DFT-PBEsol run on cubic Mo3Pt [Pm-3m, #221] finished: bulk elastic modulus = 290 GPa
PET-MAD-S 1.6 (machine-learned potential) run on wurtzite ZnO [P63mc] finished: bulk elastic modulus = 148 GPa; vs lab value: bulk modulus 143 GPa (wurtzite)
PET-OMat-S (machine-learned potential) run on monoclinic Sr3Ir2S7 [C2/m, #12] finished: bulk elastic modulus = 62 GPa
rigid-ion Morse (force field) run on cubic TiSiO4 [F-43m, #216], F-43m starting geometry finished: bulk elastic modulus = 109 GPa
SevenNet-l3i5 (machine-learned potential) run on monoclinic MnCdSb2S2 [Pm, #6] finished: bulk elastic modulus = 31 GPa
DFT-PBE run on wurtzite LiBr [P63mc, #186] finished: bulk elastic modulus = 19 GPa; vs lab value: LiBr (rocksalt, Fm-3m): bulk modulus 23.8 GPa (293 K)
SevenNet-0 (machine-learned potential) run on Ti2Mo2C3Si [P63/mmc] finished: bulk elastic modulus = 221 GPa
SevenNet-0 (machine-learned potential) run on cubic Ti4C3N [Pm-3m, #221] finished: bulk elastic modulus = 272 GPa
DFT-PBE run on TiNi2Zn [Pmmm] finished: bulk elastic modulus = 146 GPa
DFT-PBEsol run on cubic MgTi2O4 [Fd-3m, #227] finished: bulk elastic modulus = 184 GPa
PBE+D3(BJ) run on TiPtSSe3 [P3m1] finished: bulk elastic modulus = 50 GPa
CHGNet 0.3.0 (machine-learned potential) run on tetragonal Ba2BiSbO6 [P4/mmm, #123] finished: bulk elastic modulus = 128 GPa
PET-OMat-S (machine-learned potential) run on rhombohedral MnTi2ZrO6 [R3, #146] finished: bulk elastic modulus = 172 GPa
PET-OMat-S (machine-learned potential) run on tetragonal Cd3Ag2Cu7 [P-4m2, #115] finished: bulk elastic modulus = 101 GPa
MACE-MPA-0+D3(BJ) (machine-learned potential) run on tetragonal Ge [I4/mmm, #139] finished: bulk elastic modulus = 62 GPa; vs lab value: Ge (Fd-3m): bulk modulus 75.8 GPa
DFT-PBE run on GaAlP2 [P3m1] finished: bulk elastic modulus = 80 GPa
PET-OMat-S (machine-learned potential) run on tetragonal Hg4SnSe5 [I4/mmm, #139] finished: bulk elastic modulus = 51 GPa
DFT (r2SCAN) run on TiO2-II finished: bulk elastic modulus = 231 GPa; vs lab value: bulk modulus 258 GPa (powder)
DFT-PBEsol run on SnGeS2 [P4/mmm] finished: bulk elastic modulus = 65 GPa
SevenNet-0 (machine-learned potential) run on PbSrGe2O6 [P4/mmm], on the lattice of BaSrGe2O6 finished: bulk elastic modulus = 133 GPa
DFT-PBEsol run on Mg3Sb2 [P-3m1] finished: bulk elastic modulus = 45 GPa; vs lab value: bulk modulus 38 GPa (trigonal CaAl2Si2-type, 300 K, equation of state fit to powder XRD)
PET-OMat-S+D3(BJ) (machine-learned potential) run on monoclinic LiBi8InTe14 [P2/m, #10] finished: bulk elastic modulus = 42 GPa
optB88-vdW run on half-Heusler LiMgBi finished: bulk elastic modulus = 32 GPa
PET-MAD-S 1.6 (machine-learned potential) run on HfAuGe [I4/mmm] finished: bulk elastic modulus = 145 GPa
MACE-MPA-0 (machine-learned potential) run on YSc2GaN4 [R-3m] finished: bulk elastic modulus = 180 GPa
EAM (force field) run on trigonal TiCo2Cu [P3m1, #156] finished: bulk elastic modulus = 119 GPa
PBE+D3(BJ) run on trigonal ordered CdSe0.5Te0.5 [P3m1, #156] finished: bulk elastic modulus = 47 GPa
DFT-PBEsol run on orthorhombic Pb2ScNbO6 [Amm2, #38] finished: bulk elastic modulus = 108 GPa
DFT-PBE run on trigonal Ca2NCl [P-3m1, #164] finished: bulk elastic modulus = 55 GPa
SevenNet-l3i5 (machine-learned potential) run on cubic NbW2Al [Fm-3m, #225] finished: bulk elastic modulus = 280 GPa
MACE-MPA-0+D3(BJ) (machine-learned potential) run on orthorhombic Mg2SnTe3 [Immm, #71] finished: bulk elastic modulus = 46 GPa
MACE-MPA-0 (machine-learned potential) run on orthorhombic VMoB4 [Pmmm, #47] finished: bulk elastic modulus = 330 GPa